Calculations on Be2SnGeAs4 in I-4 with r2SCAN yield a volume of 21.0 Å³ per atom.

With r²SCAN+rVV10, we obtain for AgSn4Se5 in I4/m a volume of 25.1 Å³ per atom.

Calculations on Y4IrIn in F-43m with r2SCAN yield a volume of 26.7 Å³ per atom.

Calculations on Cu2InAlS4 in I-42m with r2SCAN yield a volume of 19.7 Å³ per atom.

Calculations on AgAl5Te8 in P-42m with r²SCAN+rVV10 yield a volume of 31.1 Å³ per atom.

Calculations on LiFeGe2O6 in C2/c with r²SCAN+U yield a volume of 10.9 Å³ per atom. In the lab, LiFeGe2O6 (P21/c) shows a volume of 11.13 Å³/atom (diffraction).

Calculations on Pd5Pt2 in C2/m with PBEsol yield a volume of 14.7 Å³ per atom.

With r2SCAN, we obtain for Sc4GaS3 in Cmmm a volume of 18.6 Å³ per atom.

With r²SCAN+U, we obtain for NaMn3(CO3)4 in R32 a volume of 10.7 Å³ per atom.

Calculations on Cu2GaS3 in Cc with r2SCAN yield a volume of 18.2 Å³ per atom.

Calculations on sphalerite-type CdSe with r2SCAN yield a volume of 28.8 Å³ per atom. When CdSe (P63mc) is measured, the volume is 28.05 Å³/atom (diffraction).

Calculations on Mg2In2S5 in P-3m1 with r2SCAN yield a volume of 22.8 Å³ per atom.

Calculations on InPS4 in I-4 with B3LYP yield a volume of 27.4 Å³ per atom. In the lab, InPS4 (I-4) shows a volume of 23.87 Å³/atom (diffraction).

Calculations on AgBiTe2 in R-3m with r2SCAN yield a volume of 29.7 Å³ per atom. In experiments on AgBiTe2 (P-3m1), the volume is 29.89 Å³/atom (diffraction).

With r2SCAN, we obtain for HgPb4 in R-3m a volume of 30.0 Å³ per atom.

Calculations on CaNdAlO4 in I4mm with HSE06 yield a volume of 11.7 Å³ per atom.

With r2SCAN, we obtain for Ni2Rh in Immm a volume of 11.8 Å³ per atom.

With HSE06+D3, we obtain for chalcopyrite CdGeAs2 a volume of 24.2 Å³ per atom.

Calculations on La4HfN5 in C2/m with r2SCAN yield a volume of 16.9 Å³ per atom.

Calculations on LiSc4Ni3 in I4/mmm with r2SCAN yield a volume of 16.3 Å³ per atom.

With r2SCAN, we obtain for ZrTe4 in I41/amd a volume of 31.4 Å³ per atom.

Calculations on Zr4Pd2O in Fd-3m with PBEsol yield a volume of 17.0 Å³ per atom. Experiment gives it a volume of 17.24 Å³/atom (diffraction).

Calculations on alpha-quartz GeO2 in P3121 with r²SCAN+rVV10 yield a volume of 13.2 Å³ per atom. In the lab, GeO2 (P3121) shows a volume of 13.54 Å³/atom (298 K, diffraction).

With r2SCAN, we obtain for Nb3Mo13 in R-3m a volume of 16.0 Å³ per atom.

With r²SCANh, we obtain for orthorhombic LuGaO3 a volume of 10.6 Å³ per atom.

With r²SCAN+rVV10, we obtain for Ba4HfAs4 in P42/nmc a volume of 35.0 Å³ per atom.

Calculations on HgGeTeO6 in P312 with HSE06 yield a volume of 12.4 Å³ per atom.

Calculations on Zr3ZnN in Cmcm with r2SCAN yield a volume of 17.1 Å³ per atom.

With r²SCAN+rVV10, we obtain for LiAsF6·H2O in Imma a volume of 10.5 Å³ per atom.

With PBEsol, we obtain for SrLa3Te4 in Cmmm a volume of 33.2 Å³ per atom.

With r2SCAN, we obtain for BiMnO3 in Pnma a volume of 11.9 Å³ per atom.

Calculations on Mg2Si2As3P in C2 with r2SCAN yield a volume of 22.7 Å³ per atom.